We ran SevenNet-l3i5 (machine-learned potential) on CuZnO2 (#115) (remark: without LO-TO splitting) and found that its ω_max(Γ) is 439 cm⁻¹.

When arsenolamprite (arsenic) is calculated with vdW-DF-cx (remark: without LO-TO splitting), the ω_max(Γ) is 247 cm⁻¹. Measurements on As (Cmce) find a highest zone-centre phonon of 254.5 cm⁻¹ (295 K, Raman).

We ran SevenNet-0 (machine-learned potential) on PtNi3 (#221) (lattice fixed to that of MnNi3) (remark: without LO-TO splitting) and found that its ω_max(Γ) is 255 cm⁻¹.

When ordered InP0.2As0.8 (#82) ((001) plane strained biaxially by -1%) is calculated with SevenNet-0 (machine-learned potential) (remark: without LO-TO splitting), the ω_max(Γ) is 284 cm⁻¹.